## GeSi$_{11}$ in Pmm2, orthorhombic, [010] axis strained uniaxially by +3%
MACE-MPA-0 (machine-learned potential) results
wavenumber of the lowest-lying optical phonon at the Brillouin zone centre (negative if imaginary): 91.91 cm^-1

## MnP-type nickel monosilicide in Pnma, orthorhombic
GFN1-xTB (tight binding) results
remark: doubtful: it relaxed to a cell whose proportions differ from the given one's by over 8%
V/N: 14 Å³/atom
experimental value: volume = 12.09 Å³/atom (diffraction)

## Co2RuPdSi8 in Pmm2
MACE-MPA-0 (machine-learned potential) results
formation energy from the elements: -0.4 eV atom⁻¹

## VCoP$_2$S$_6$ in C2, monoclinic
PBE results
computed band gap: 0.0 eV

## α-quartz GeO2 in P3121
SevenNet-l3i5 (machine-learned potential) results
total energy with respect to the P41212 structure: -0.61 meV per atom

## SnGeSiN$_4$ in Pm, monoclinic, biaxially strained by -1.2% in the (100) plane
PET-OMAD-S+D3(BJ) (machine-learned potential) results
V/N: 13 Å³/atom

## Cd$_3$Zn$_2$S$_5$ in R3m, rhombohedral
PBE results
V/N: 24 Å³/atom

## In$_5$Cl$_9$ in R$\bar{3}$c, rhombohedral, biaxially strained by -1.2% in the (0001) plane
PBEsol results
V/N: 26 Å³/atom
experimental value: unstrained In5Cl9 (R-3c): volume = 28.01 Å³/atom (diffraction)

## Li$_2$ClBr in R$\bar{3}$m, rhombohedral, sheared by +0.75% between the [1$\bar{1}$00] and [0001] axes
GW (G₀W₀@PBE) results
computed band gap: 7.4 eV

## Pb$_2$SnTiO$_6$ in R3m, rhombohedral
MACE-MPA-0 (machine-learned potential) results
V/N: 14 Å³/atom

## SrCa$_2$F$_6$ in I4/mmm, tetragonal
GW (G₀W₀@PBEsol) results
computed band gap: 10.4 eV

## YScAuGa in P42/mmc
PBEsol results
computed band gap: 0.0 eV

## PtNiAl$_3$ in P3m1, trigonal, at a pressure of 8 GPa
r2SCAN results
lattice parameter a: 4.043 angstrom
c: 4.977 angstrom
mass density: 7.889 g cm⁻³
⟨d$_{NN}$⟩: 2.429 angstrom
shortest Pt–X distance (X in the first shell): 2.460 angstrom
longest Pt bond length in the first coordination shell: 2.800 angstrom

## HfCoSi in F$\bar{4}$3m, cubic
MACE-MPA-0 (machine-learned potential) results
V/N: 16 Å³/atom

## Cu$_4$Mn$_4$PAs$_3$ in Amm2, orthorhombic
PBEsol results
remark: not the ground state; doubtful
net magnetic moment μ: 0.9 Bohr magnetons per atom

## Ba$_2$Mn$_6$O$_{13}$ in C2/m, monoclinic
r2SCAN results
maximum atom-resolved spin moment: 3.270 μB

## MoReS$_3$Se in Pmm2, orthorhombic, [010] axis strained uniaxially by -0.8%
rev-vdW-DF2 results
longest Mo bond length in the first coordination shell: 2.543 angstrom
strain averaged over the two transverse directions: 0.090 %

## cubic perovskite calcium titanate
PBE results
computed minimum direct band gap: 2.355 eV
experimental value: CaTiO3 (orthorhombic perovskite, Pnma): smallest direct gap = 3.5 eV (Gamma-Gamma, approximate)

## SrZrC$_4$ in C2/m, monoclinic
SevenNet-0 (machine-learned potential) results
remark: without LO-TO splitting
top zone-centre optical mode: 1669 cm^-1

## Ag$_2$AuSn in P3m1, trigonal, biaxially strained by +1% in the (0001) plane
MACE-MPA-0 (machine-learned potential) results
V/N: 20 Å³/atom

## Pr$_2$PdO$_4$ in I4/mmm, tetragonal
PBEsol results
remark: doubtful: the cells may be in different spin or electronic states, so their differences needn't come from the stated change
electronic DOS in a window of about ±0.2 eV centered on the Fermi energy: 3.817 states/eV per atom

## HfSi$_3$C$_2$Ge$_2$ in P3m1, trigonal
r²SCAN+rVV10 results
V/N: 15 Å³/atom

## Al$_3$InP$_4$ in Amm2, orthorhombic
GW (G₀W₀@PBEsol) results
computed minimum direct band gap: 2.131 eV

## MnGaSe2Br in P2/m
MS2 results
remark: not the ground state
V/N: 25 Å³/atom